Formula; Symmetry; Case; experiment; Theory; Remark; Result
N2 O7 Si1; P-1, no. 2; -; -; r²SCAN+rVV10; -; mean atomic volume 12.6 Å^3/atom
Ni2 Pd6 Te1; Cmmm, no. 65; -; -; DFT (PBEsol); -; mean atomic volume 15.2 Å^3/atom
Ni2 V1 W1; R-3m, no. 166; -; -; DFT (r2SCAN); the magnetic order is undecided; net magnetic moment μ 0.00 μ_B/atom
Ba3 Mn3 O7; Cc, no. 9; -; -; hybrid DFT (HSE06); -; "computed lowest direct bandgap 2.71 eV; calculated density 5.66 g/cm³; signed distance to the hull of all other phases (positive above) 42 meV atom⁻¹"
Mg3 N2; R-3c, no. 167; -; Mg3 N2 (anti-bixbyite, Ia-3): band gap 2.8 eV; DFT (r2SCAN); -; computed energy band gap 1.82 eV
Mg1 Se2 Zn1; I-42d, no. 122; -; -; hybrid DFT (HSE06); -; heat of formation -1.13 eV per atom
(20-21) S9 Sc4 Zr5 surface; P-6m2, no. 187; -; -; r²SCAN+rVV10; -; E_surf 1.53 J m⁻²
Bi1 Ga4 Mo4 Sb3 Se20; P1, no. 1; ISPIN = 1; -; r²SCAN+rVV10; -; "calculated density 5.86 g/cm³; E_coh 3.71 eV per atom"
O6 Os1 V2; P-42_1m, no. 113; -; -; DFT (r2SCAN); -; "calculated density 7.10 g/cm³; signed distance to the hull of all other phases (positive above) 14 meV atom⁻¹; E_coh 5.94 eV per atom; density of states at the Fermi energy 0.12 per eV per atom"
B1 Na1 O4 Si1; P6_3, no. 173; -; volume 10.25 Å³/atom (diffraction); DFT (r2SCAN); -; mean atomic volume 10.2 Å^3/atom
H2 K1 N1; P2_1/m, no. 11; -; volume 13.86 Å³/atom (diffraction); DFT (r2SCAN); -; mean atomic volume 13.1 Å^3/atom
Ca5TeS4; R-3m; -; -; r²SCAN+rVV10; -; "shear elastic modulus 40 GPa; Young's modulus 98 GPa"
(11-21) Hf1 Mn1 Ni1 Si2 Ti1 surface; P31m, no. 157; -; -; r²SCAN+rVV10; -; E_surf 2.45 J m⁻²
Al1 B3 Ga2; P-1, no. 2; -; -; DFT (r2SCAN); -; "calculated density 4.35 g/cm³; signed distance to the hull of all other phases (positive above) 89 meV atom⁻¹; E_coh 4.59 eV per atom; density of states at the Fermi energy 0.19 per eV per atom"
(110) L21 Ni2FeSn surface; -; -; -; DFT (r2SCAN); -; E_surf 1.41 J m⁻²
Al1 C1 Hf1; P3, no. 143; -; -; DFT (r2SCAN); -; mean atomic volume 14.0 Å^3/atom
Mg2AlNbO6; R3; -; -; DFT (r2SCAN); -; heat of formation -3.05 eV per atom
Al1 Au4 Sc2 Zn1; Pmma, no. 51; -; -; DFT (r2SCAN); -; bulk modulus B 127 GPa
Ca2 H6 Ru1; Fm-3m, no. 225; -; density 3.32 g/cm³ (fluorite-type metal lattice); DFT (r2SCAN); -; "calculated density 3.35 g/cm³; signed distance to the hull of all other phases (positive above) -265 meV atom⁻¹; E_coh 3.43 eV per atom"
Mg3 P4 Sr2 Zn1; Pm, no. 6; -; -; LAK; -; mean atomic volume 22.8 Å^3/atom
RuCu3Si3; P1; -; -; DFT (r2SCAN); -; "calculated density 6.90 g/cm³; signed distance to the hull of all other phases (positive above) 153 meV atom⁻¹; E_coh 4.70 eV per atom; density of states at the Fermi energy 0.21 per eV per atom"
Ni4Pd; I4/mmm; -; -; r²SCAN+rVV10; -; bulk modulus B 217 GPa
As1 Ra1 Rb1; Pnma, no. 62; -; -; hybrid DFT (HSE06); -; computed lowest direct bandgap 1.05 eV
C2 Mg1; P6/mmm, no. 191; -; -; DFT (r2SCAN); -; mean atomic volume 15.6 Å^3/atom
(011) As2 Rb6 S4 Se3 Te1 surface; P2_1/m, no. 11; -; -; DFT (r2SCAN); -; E_surf 0.19 J m⁻²
Cu1 Fe1 O3; P6_3/mmc, no. 194; -; -; r²SCAN+U; -; computed lowest direct bandgap 0.34 eV
MgAl2O4; I-42d; (312) surface; MgAl2O4 (spinel, Fd-3m): mean surface energy 1.8 J/m² (surface enthalpy, average over faces, derived indirectly, oxide melt solution calorimetry); DFT (r2SCAN); -; E_surf 1.77 J m⁻²
As1 Au2 P1 Zr1; Pm, no. 6; -; -; r²SCAN+rVV10; -; net magnetic moment μ 0.00 μ_B/atom
NiW2O7; Cc; -; -; r²SCAN+U+rVV10; -; calculated density 8.10 g/cm³
CuAl2PN4; I-42m; -; -; DFT (r2SCAN); -; net magnetic moment μ 0.00 μ_B/atom
Ge1 Hf2 N4; R-3, no. 148; -; -; DFT (r2SCAN); -; mean atomic volume 14.3 Å^3/atom
O2 Si1; Ibam, no. 72; -; -; diffusion Monte Carlo on cohesion (with LDA's fixed nodes, against r²SCAN); -; DMC correction to the cohesive energy 0.03 eV per atom